Calculated properties

When NiCuAl (P3m1) is calculated with PBEsol, the lowest optical phonon at the zone centre (negative if imaginary) is 111.7 cm⁻¹, the resistivity from phonons at 300 K (in the basal plane) is 8.871 μΩ cm, the resistivity from phonons at 300 K (along c) is 6.216 μΩ cm, the electron-phonon coupling constant λ is 0.218 and the electrons' mean free path at 300 K is 11.85 nm.
We ran PBE on Li3Ga2 (R-3m) and found that its energy of formation is -0.3 eV/atom.
We ran r²SCAN on hafnium dibromide (Fm-3m) and found that its calculated band gap is 0.0 eV.
We ran r²SCAN on Ti2NbC2N (I4mm) and found that its elastic constant C33 is 573.8 GPa, its elastic constant C44 is 191.4 GPa, its Drude plasma energy (mean over directions) is 5.926 eV, its Drude plasma energy (in the basal plane) is 6.253 eV, its Drude plasma energy (along c) is 5.210 eV and its resistivity times mean free path, ρλ (mean over directions) is 9.253 10⁻¹⁶ Ω m².
We ran PET-OMAD-S (machine-learned potential) on ordered Sc0.5Ga0.5N (Cm) and found that its elastic Debye temperature is 500.7 K.
We ran PBEsol on sodium indate (P63/mmc) (on the lattice of CuInO2) and found that its mean electron mass is 0.26 m_e.
We ran PET-OMAD-S (machine-learned potential) on hexagonal vanadium diboride (+1.5% uniaxial strain along [11-20], other dimensions held) and found that its lowest optical phonon at the zone centre (negative if imaginary) is 447.3 cm⁻¹.
We ran GW (G₀W₀@PBE) on zinc-blende BeS (F-43m) and found that its calculated smallest direct gap is 7.252 eV.
When LiGaAl (P63/mmc) is calculated with PBEsol, the density is 3.450 g/cm³ and the lattice constant c is 5.999 Å.
We ran r²SCAN on BInN2 (I-42d) and found that its volume is 10 Å³/atom.
When rutile-type osmium dioxide is calculated with PBE, the density of states within about 0.2 eV of the Fermi level is 0.483 states/eV per atom.
We ran PBE on ordered Ta0.5Nb0.5Co3 (P-6m2) and found that its density of states within about 0.2 eV of the Fermi level is 0.998 states/eV per atom.
We ran MACE-MPA-0 (machine-learned potential) on LiZnGe (P63mc) and found that its elastic constant C44 is 13.67 GPa, its Poisson's ratio (Hill average) is 0.341, its longitudinal speed of sound in a polycrystal is 3.805 km/s, its transverse speed of sound in a polycrystal is 1.867 km/s and its elastic Debye temperature is 244.2 K.
We ran PBEsol on AlCoCu2 (P4mm) and found that its lowest optical phonon at the zone centre (negative if imaginary) is 184.3 cm⁻¹.
We ran r²SCAN on fluorite-type AuGa2 (+1.2% uniaxial strain along [001]) and found that its volume is 19 Å³/atom. In experiments on unstrained AuGa2 (Fm-3m), the volume is 18.57 Å³/atom (diffraction).
When C (Fd-3m) (+1% biaxial strain in the (001) plane) is calculated with PBEsol, the hole mass (harmonic mean over directions) is 0.334 m_e, the energy relative to the unstrained cell is 3.901 meV/atom and the mean in-plane stress, positive in tension is 11.30 GPa. As measured, unstrained C (diamond, Fd-3m) has a hole mass of 0.75 m_e (Hall effective mass).